Crystal	Space group	Case	Functional	Calculated electronic band gap [eV]	observed
tetragonal BeZnS2	P-4m2	-	DFT-LDA	2.8	-
rhombohedral sodium yttrium sulfide	R-3m	-	DFT (PBEsol)	2.1	NaYS2 (R-3m): band gap = 4.01 eV (doped, band edge in photoluminescence excitation)
hexagonal close-packed calcium	-	relaxed from Cmcm	r2SCAN meta-GGA	0.0	Ca (phase not stated): band gap = 0 eV (metallic, no gap)
cubic potassium sulfide	Fm-3m	-	HSE06@PBE	3.4	-
hexagonal lutetium diboride	P6/mmm	lattice fixed to that of MgB2	DFT (PBEsol)	0.0	-
zinc blende beryllium selenide	F-43m	-	HSE06 hybrid DFT	3.5	band gap = 4.3 eV (adamantine, 300 K)
O3-NaTiO2	-	-	DFT (PBE)	0.0	-
InAl2P3	I-4m2	-	DFT (PBE)	1.6	-
famatinite Cu3SbS4	-	under an applied pressure of 8 GPa	DFT (PBEsol)	0.0	Cu3SbS4 (famatinite, I-42m) at ambient pressure: band gap = 0.74 eV (298 K)
gamma-CuTi-type TiAg	-	+3% isotropic strain within the (001) plane	r2SCAN meta-GGA	0.0	-
A15 trivanadium silicide	-	-	BLYP	0.0	band gap = 0 eV (a metal, no gap)
hexagonal zinc metatitanate	-	-	PBE0	5.5	band gap = 3.1 eV
MgHgS2	P-4m2	+2% biaxial strain in the (001) plane, other dimensions held	DFT (PBEsol)	1.0	-
rhombohedral NaNbN2	R-3m	-	r2SCAN meta-GGA	1.3	-
wurtzite zinc sulfide	-	-	GW (G0W0@PBE)	3.4	band gap = 3.91 eV (2H, 2 K, gap at Gamma)
cubic cadmium fluoride	-	-1.6% isotropic strain within the (001) plane	AM05	3.0	unstrained CdF2 (Fm-3m): band gap = 7.8 eV (an indirect gap, at an unstated temperature)